DFT results

GGA-PBE run on NiAg [No. 187] finished: D(EF) = 0.886 states/eV per atom, mean magnitude of the group velocity on the Fermi surface = 3.322 10⁵ m/s
rVV10 run on SnPtS2Se2 [No. 12] finished: G_Hill = 21.19 GPa, Hill Young's modulus EH = 53.53 GPa, ν_VRH = 0.263
SevenNet-l3i5 (machine-learned potential) run on TiAl3N4 [No. 215] finished: isotropic aggregate VP = 8.512 km/s, speed of sound (shear waves, polycrystal) = 4.563 km/s, elastic Debye temperature θD = 678.2 K
HSE run on GdLaO3 [P3m1] finished: net spin moment = 1.40 Bohr magnetons per atom
r²SCAN run on ordered CoGe0.25Si0.75 [No. 146] finished: V/N = 11.0 Å^3/atom
GGA-PBEsol run on ordered Sn0.125Ge0.875 [No. 8], -1% biaxial strain in the (001) plane finished: computed electronic band gap = 0.00 eV; vs experimental value: Sn0.125Ge0.875 (alloy, Fd-3m): band gap 0.44 eV (film, 295 K, micro-photoluminescence peak of the direct band-edge emission)
r²SCAN+rVV10 run on YGePI2 [P-6m2], at 6 GPa finished: unit cell dimension a = 4.255 Å, length of lattice vector c = 10.41 Å, D_calc = 4.543 g/cm³, average nearest-neighbor distance ⟨dNN⟩ = 2.830 Å, Ge-site bond length averaged over the 6 nearest neighbours = 3.078 Å
GGA-PBE run on RuCoAgAl [No. 216] (remark: without LO-TO splitting) finished: maximum zone-center phonon frequency (no LO-TO splitting) = 266 1/cm